Simulation summary

Calculations on ZrCdF6 in P-31c, #163 (at the lattice parameters of ZnZrF6) with HSE06 yield a calculated smallest direct gap of 8.108 eV.
With WC, we obtain for Be2BO3H in R-3c (+3% biaxial strain in the (0001) plane) a calculated smallest direct gap of 6.289 eV.
With HSE06+D3(BJ), we obtain for SiCl2F3I in Cmce a calculated smallest direct gap of 3.831 eV and a hole mass (harmonic mean over directions) of 1.331 m_e.
Calculations on Tl2PtF6 in P-3m1, #164 (under uniaxial strain of +1.5% in the [1-100] direction) with HSE06 yield a calculated smallest direct gap of 3.950 eV and a median energy of the optical transitions of 8.565 eV.
Calculations on delafossite YCuO2 in R-3m (-1.2% biaxial strain in the (10-10) plane) with GW (G₀W₀@PBE) yield a calculated smallest direct gap of 3.819 eV.
Calculations on CuLi2SbS4 in Pc, #7 (under biaxial strain of -2% in the (001) plane) with Hartree-Fock yield a calculated smallest direct gap of 8.937 eV.
Calculations on GeTiO3 in P4mm, #99 (pressurized to 12 GPa) with SCAN yield a calculated smallest direct gap of 2.710 eV.
Calculations on ZnCu2GeSe4 in Pmn2_1, #31 (+1.6% (100) biaxial strain, out-of-plane dimension fixed) with HSE06 yield a calculated smallest direct gap of 0.863 eV. Experiment gives unstrained ZnCu2GeSe4 (I-4) a band gap of 1.38 eV (powder, diffuse reflectance).
With HSE06@PBE, we obtain for Cs3Cl2Br in P-3m1, #164 a calculated smallest direct gap of 5.820 eV.
Calculations on Ag6AsPS6 in R3, #146 (pressurized to 1 GPa) with PBEsol yield a calculated smallest direct gap of 1.355 eV.
With HSE06, we obtain for Ta2HgO6 in P4_2/mnm, #136 (+3% (001) biaxial strain, out-of-plane dimension fixed) a calculated smallest direct gap of 3.518 eV, an energy relative to the unstrained cell of 27.22 meV/atom and a mean in-plane stress, positive in tension of 11.07 GPa.
With HSE06, we obtain for Pb4STe3 in P4/mmm, #123 (ε = +2% along [001], all other strain components zero) a calculated smallest direct gap of 0.576 eV, an energy relative to the unstrained cell of 4.336 meV/atom and a uniaxial stress, positive in tension of 2.041 GPa.
Calculations on HfPbNa2Se4 in P2/m, #10 with r²SCAN yield a calculated smallest direct gap of 0.801 eV.
With HSE06, we obtain for Zn5MgSiO8 in Immm, #71 a calculated smallest direct gap of 3.538 eV and a median energy of the optical transitions of 12.00 eV.
With HSE03, we obtain for C6H6IP in P2_1/m, #11 (under uniaxial strain of -1.6% in the [010] direction) a calculated smallest direct gap of 3.621 eV.
Calculations on Cd3HgS2Se2 in R3m with r2SCAN0 yield a calculated smallest direct gap of 1.969 eV.
With PBEsol0, we obtain for Ba4Al6O12Te in I-43m a calculated smallest direct gap of 4.301 eV.
Calculations on In6WO12 in R-3 (+3.6% uniaxial strain along [0001], other dimensions held) with HSE06@PBE yield a calculated smallest direct gap of 3.405 eV.
Calculations on In4GaN5 in I-4m2 with HSE12 yield a calculated smallest direct gap of 1.108 eV. Experiment gives Ga0.2In0.8N (alloy, P63mc) a band gap of 0.98 eV (film, 10 K, photoluminescence).
Calculations on Ge3Si3N8 in P-6, #174 with HSE06 yield a calculated smallest direct gap of 4.942 eV.
Calculations on LiNbO3-type SnZnO3 (under uniaxial strain of +2.4% in the [1-100] direction) with DSH yield a calculated smallest direct gap of 3.951 eV. In the lab, unstrained SnZnO3 (R3c) shows a band gap of 3.4 eV.
With HSE06, we obtain for Zn4Mg4TeSSe6 in Cm, #8 a calculated smallest direct gap of 2.354 eV.
Calculations on BiScPb2O6 in R-3, #148 with HSE06 yield a calculated smallest direct gap of 2.830 eV and a hole mass (harmonic mean over directions) of 1.160 m_e.
With HSE06, we obtain for Ti7HfO16 in P1, #1 (under uniaxial strain of +1% in the [001] direction) a calculated smallest direct gap of 3.948 eV.
Calculations on ZnHgO2 in R-3m, #166 (under biaxial strain of -0.8% in the (10-10) plane) with DD-r2SCANH (remark: doubtful: a label or description may not fit the structure that was computed) yield a calculated smallest direct gap of 2.897 eV.
Calculations on GaBN2 in P-6m2, #187 with QSGW yield a calculated smallest direct gap of 4.205 eV.
With WC, we obtain for TaLiTe2 in P6_3/mmc, #194 a calculated smallest direct gap of 0.961 eV.
Calculations on Ca2BiTlS5 in Cmc21 (at 6 GPa) with HSE06 yield a calculated smallest direct gap of 1.601 eV.
With HSE06+D3(BJ), we obtain for C20H18 in C2, #5 (pressurized to 1.5 GPa) a calculated smallest direct gap of 4.047 eV.
With HSE06, we obtain for NbScBa2O6 in Amm2, #38 (under biaxial strain of -4.5% in the (010) plane) a calculated smallest direct gap of 2.204 eV.
With sX-LDA, we obtain for K4Na2SbBi in P-6m2 a calculated smallest direct gap of 0.336 eV.
With r²SCAN, we obtain for Zn3Cd2S2Te3 in R3m, #160 (+2% (0001) biaxial strain, out-of-plane dimension fixed) a calculated smallest direct gap of 0.556 eV.